DFT results

NpTi2O6 (space group C2/m) by r2SCAN => heat of formation -3.5 eV per atom
LaGaBiSb (space group C2221) by r2SCAN+rVV10 => density 7.83 g/cm3, decomposition energy ΔEd (compound minus competing phases) 14 meV/atom, cohesive energy 3.92 eV per atom, density of states at the Fermi energy 0.17 per eV per atom
Gd2NiRu3 (space group P6_3/mmc) by r2SCAN => magnetic moment per atom 2.3 Bohr magnetons per atom
Ca2ZnWO6 (space group P21/c) by r2SCAN+U => incompressibility 156 GPa
AgInAl4Se8 (space group C2) by r2SCAN => volume per atom 26 Å³/atom
SrMg15C8 (space group F-43m) by r2SCANh => heat of formation 0.3 eV per atom
Rb2ZnSnSe4 (space group Fddd) by r2SCAN => density 4.14 g/cm3, decomposition energy ΔEd (compound minus competing phases) 23 meV/atom, cohesive energy 3.04 eV per atom
Ga2GeTe(110) surface (space group I-42d) by RPBE (remark: on (110), C next to Ga, O to Ga and Ge) => dissociative adsorption barrier of gas-phase CO2 (RPBE) 1.862 eV, RPBE dissociative adsorption energy of CO2 (adjacent fragments) 1.23 eV, CO2 dissociation TS energy (RPBE) 1.86 eV
Zr3AsTe3(001) surface (space group P2_1/m) by RPBE => DFT-RPBE adsorption energy E_ads of H 0.47 eV
TaNbTe4 (space group P1), (010) surface by the study of adsorption in HSE06+D4 (starting from r2SCAN+rVV10's structures) (remark: on one of two sides that nearly tie) => E_ads(H) from HSE06+D4 0.17 eV
TlAl31N32 (space group P-43m) by r2SCAN => modulus of rigidity 127 GPa, elastic modulus 317 GPa
indium oxyhydroxide (space group Pmn2_1) by DD-RSH-CAM => bandgap calculated with the DD-RSH-CAM functional 5.04 eV [measured: optical gap = 3.7 eV (at an unstated temperature, by diffuse reflectance, on a powder)]